DFT results

AM05 gives a free-standing 2D crystal of BiInSnTe4 (remark: doubtful) a valence band maximum below the vacuum level of 5.12 eV. GGA-PBEsol gives GaIn2Sb3 (C2/m, monoclinic) (Immm-ordered) a mean atomic volume of 26.0 Å³ per atom. PBEsol+DMFT predicts that Fe6GaGe (P4/mmm, tetragonal) (-1.5% equibiaxial strain in (001)) has a largest lasting magnetic moment of any d shell in the paramagnetic regime of 1.642 Bohr magnetons and a maximum instantaneous local moment of a d shell of 2.240 Bohr magnetons. PBEsol+SOC predicts that UFe3B2 (P6/mmm) has a mean atomic volume of 10.3 Å³ per atom. As measured, UFe3B2 (P6/mmm) has a volume of 11.04 Å³/atom (diffraction). WC predicts that In2Ru (P4/mmm, tetragonal) has a calculated VBM–CBM gap of 0.00 eV. HSE gives TlGaF6 (R-3) a calculated Eg (direct) of 4.958 eV. PET-MAD-S 1.6 (machine-learned potential) predicts that As3Be4Cs (P4/mmm, tetragonal) (under uniaxial strain of -1.5% in the [001] direction) has a strain-induced change in total energy of 0.839 meV/atom and a tension-positive uniaxial stress of -0.972 GPa. DFT-LDA gives Fe2In (P-3m1, trigonal) a N(E) within ~0.2 eV of EF of 0.635 states/eV per atom, an average Fermi velocity of 4.157 10⁵ m/s, a spin polarization near EF of -36.27 % and a highest spin moment of any atom of 2.178 Bohr magnetons. mBEEF gives Ag7AuCa2P4 (Pm, monoclinic) ((001)-plane biaxial strain: +2.4%, cell clamped out of plane) a N(E) within ~0.4 eV of EF of 0.148 states/eV per atom. GGA-PBEsol gives 6H-BaO3Ru (P63/mmc, hexagonal) an E_f of -1.94 eV/atom. r²SCAN gives LiLa2NbO6 (P21/c) (remark: doubtful) a directionally averaged hole effective mass (harmonic mean) of 2.430 m₀. HSE predicts that paraelectric LiO3Ta has a calculated VBM–CBM gap of 4.83 eV. Experiment gives LiO3Ta (R3c) a band gap of 4.7 eV.